Simulation summary

We ran HISS+SOC on rhombohedral LaYSbBi [#160] (under uniaxial strain of -1% in the [11-20] direction) and found that its calculated electronic band gap is 0.00 eV.

We ran hybrid DFT (HSE06) on orthorhombic Y2ScZn6Al6 [#69] (under uniaxial strain of -1.2% in the [001] direction) and found that its atomic volume is 18.0 Å3/atom.

We ran DFT-PBEsol on K2CaSnO4 [P2/m] and found that its calculated electronic band gap is 2.01 eV.

When monoclinic NaSnF2Br [#11] is calculated with PET-MAD-S 1.6 (machine-learned potential) (remark: without LO-TO splitting), the highest Γ-point phonon frequency is 415 cm^-1.

When cubic ZrFeCo4 [#216] (-1.2% biaxial strain parallel to (001)) is calculated with DFT-PBEsol, the elastic strain energy is 3.563 meV/atom and the ⟨σ_∥⟩ (tension positive) is -3.727 GPa.

We ran DFT-PBEsol on CsCl-type nickel monoaluminide and found that its atomic volume is 11.7 Å3/atom. In the lab, it shows a volume of 11.96 Å³/atom (diffraction).

When monoclinic CoAgCu6 [#10] is calculated with HSE12s, the calculated electronic band gap is 0.00 eV.

When cubic Cu3BiS4 [#215] is calculated with DFT (LDA) (remark: doubtful: it includes the strain energy of another functional's geometry), the ΔE_f is -0.30 eV atom⁻¹.

When Hf3Ta3In2 [I4mm] is calculated with r2SCAN+SOC, the ΔE_f is -0.12 eV atom⁻¹.

We ran hybrid DFT (HSE06) on hexagonal BaRh3Sn2 [#191] and found that its D(E) averaged from about 0.2 eV below to about 0.2 eV above E_F is 0.240 states/eV per atom, its shear modulus (VRH average) is 64.55 GPa, its Hill Young's modulus E_H is 163.4 GPa, its C11 is 175.1 GPa, its C12 is 52.65 GPa and its C13 is 94.31 GPa.

We ran DFT-PBEsol on trigonal Nb2Co8NiAl [#156] and found that its ΔE_f is -0.15 eV atom⁻¹.

When monoclinic Cs3Au2I [#12] (Immm ordering) is calculated with PET-MAD-S 1.6 (machine-learned potential), the atomic volume is 50.7 Å3/atom.

We ran r2SCAN+rVV10 on trigonal Zr4S6SeTe [#156] and found that its lattice constant a is 3.723 angstrom, its c-axis length is 24.15 angstrom, its ρ is 4.375 g/cm³ and its average nearest-neighbor distance ⟨d_NN⟩ is 2.604 angstrom.

We ran M06-SX on monoclinic K3Ba6SbP2O3 [#12] and found that its calculated direct band gap is 1.143 eV.

When trigonal NiPtF6 [#149] is calculated with hybrid DFT (HSE06), the magnetization M is 0.25 Bohr magnetons per atom. As measured, NiPtF6 (LiSbF6 type, R-3) has a saturation moment per atom of 0.136 μB (4.2 K, magnetization vs 1/H).

We ran MACE-MPA-0 (machine-learned potential) on WIrNi4 [F-43m] (-1% biaxial strain in the (001) plane) and found that its elastic strain energy is 4.076 meV/atom and its ⟨σ_∥⟩ (tension positive) is -5.514 GPa.

We ran DFT (r2SCAN) on orthorhombic Ru3CuZn4 [#63] and found that its ρ is 9.858 g/cm³, its average nearest-neighbor distance ⟨d_NN⟩ is 2.566 angstrom, its lattice constant a is 6.231 angstrom, its b-axis length is 11.72 angstrom, its c-axis length is 5.797 angstrom and its average first-shell bond length around the Ru site is 2.671 angstrom.

We ran r2SCAN+rVV10 on C24H18N6 [P-1] (at 0.5 GPa) and found that its atomic volume is 9.2 Å3/atom. In the lab, C24H18N6 (P-1) at ambient pressure shows a volume of 10.20 Å³/atom (298 K, diffraction).

When Sr2PtCd3Ga4 [P-4m2] is calculated with hybrid DFT (HSE06), the calculated electronic band gap is 0.00 eV.

When Pb5SO8 [P21/c] (+2% biaxial strain in the (001) plane, other dimensions held) is calculated with DFT-PBEsol, the elastic strain energy is 2.887 meV/atom and the ⟨σ_∥⟩ (tension positive) is 1.193 GPa.

We ran r2SCAN+D3(BJ) on monoclinic P4SO6 [#14] and found that its average electron effective mass is 1.46 m₀.

When rhombohedral Cs4Cu4Tl4BiSb3 [#160] is calculated with PET-OMat-S (machine-learned potential), the C44 is 10.29 GPa, the Poisson's ratio (Voigt–Reuss–Hill average) is 0.276, the polycrystalline P-wave velocity is 2.376 km/s, the S-wave velocity of the polycrystalline material is 1.322 km/s and the elastic Debye temperature θ_D is 134.0 K.

We ran DFT (LDA) on rhombohedral Lu2CS [#166] (in the Y2CS lattice) and found that its D(E) averaged from about 0.2 eV below to about 0.2 eV above E_F is 0.042 states/eV per atom.

When tetragonal ZrNiGe4 [#123] is calculated with rMS-RPBEl, the D(E) averaged from about 0.2 eV below to about 0.2 eV above E_F is 0.434 states/eV per atom.